Compound; Space group; measured; Method; Remark; Result
LuCo2Sn; Fm-3m, no. 225; -; DFT-r2SCAN; -; "largest atomic moment 1.39 μB; magnetisation 0.00 T; size of the spin polarisation at Fermi level 0.00 %; lead of parallel spins over the best other order -92 meV per magnetic atom"
La4Pt6O19; I23, no. 197; -; DFT-r2SCAN; -; "largest atomic moment 0.13 μB; magnetisation 0.06 T; size of the spin polarisation at Fermi level 99 %"
Zr3Re5Co; R-3, no. 148; -; DFT-r2SCAN; -; "largest atomic moment 1.62 μB; magnetisation 0.00 T; size of the spin polarisation at Fermi level 0.00 %; lead of parallel spins over the best other order -26 meV per magnetic atom"
Pd7RhS8; P-4, no. 81; -; DFT-r2SCAN; -; "largest atomic moment 0.60 μB; magnetisation 0.00 T; lead of parallel spins over the best other order -22.4 meV per magnetic atom"
Co4Ni3Pt8; I4/mmm, no. 139; -; DFT-PBEsol; the magnetic order is undecided; "largest atomic moment 1.95 μB; magnetisation 0.73 T; size of the spin polarisation at Fermi level 53 %; lead of parallel spins over the best other order 3 meV per magnetic atom"
Ni11Ru11Al20Te2; P-4m2, no. 115; -; DFT-r2SCAN; the magnetic order is undecided; "largest atomic moment 0.27 μB; magnetisation 0.00 T; size of the spin polarisation at Fermi level 0.00 %; lead of parallel spins over the best other order 0.0 meV per magnetic atom"
GdCu18In9Ga8O36; P3m1, no. 156; -; DFT-r2SCAN; the magnetic order is undecided; largest atomic moment 6.84 μB
RuO2; I4/m, no. 87; -; DFT-r2SCAN; -; "largest atomic moment 0.80 μB; magnetisation 0.00 T; size of the spin polarisation at Fermi level 0.00 %; lead of parallel spins over the best other order -59 meV per magnetic atom"
B20 MnGe; -; ordered moment 1.83 μB (B20 cubic, for Mn, 10 K, neutron powder diffraction), saturation moment per atom 1 μB (cubic B20 (FeSi type), ceramic, high-field magnetisation); DFT-r2SCAN; -; "largest atomic moment 3.21 μB; magnetisation 0.00 T; size of the spin polarisation at Fermi level 0.00 %; lead of parallel spins over the best other order -19 meV per magnetic atom"
Cu2PoO4; I41/a; -; r2SCAN+U+rVV10; -; "largest atomic moment 0.64 μB; magnetisation 0.00 T; lead of parallel spins over the best other order -10 meV per magnetic atom"
Co47Si23BH; Pm, no. 6; -; DFT-r2SCAN; -; "largest atomic moment 1.23 μB; magnetisation 0.56 T; size of the spin polarisation at Fermi level 30 %; lead of parallel spins over the best other order 5 meV per magnetic atom"
SrLaNiSn; Pnma; -; DFT-r2SCAN; the magnetic order is undecided; "largest atomic moment 0.04 μB; magnetisation 0.04 T; size of the spin polarisation at Fermi level 6 %"
Bi16MoSb15Te48; Cm, no. 8; -; r2SCAN+rVV10; the magnetic order is undecided; "largest atomic moment 2.22 μB; magnetisation 0.01 T; lead of parallel spins over the best other order 0.0 meV per magnetic atom"
NaCr4Tc(CO)20(C2HNF2)3(CN)F2; P1; -; r2SCAN+rVV10; -; "largest atomic moment 0.70 μB; magnetisation 0.00 T; lead of parallel spins over the best other order -1 meV per magnetic atom"
Mg8AlV15O32; R-3m, no. 166; -; r2SCAN+U; -; "largest atomic moment 1.52 μB; magnetisation 0.00 T; lead of parallel spins over the best other order -20 meV per magnetic atom"
Cs3Mo3(PO4)(SO4)5; P1, no. 1; -; r2SCAN+U; the magnetic order is undecided; "largest atomic moment 1.70 μB; magnetisation 0.16 T; lead of parallel spins over the best other order 0.0 meV per magnetic atom"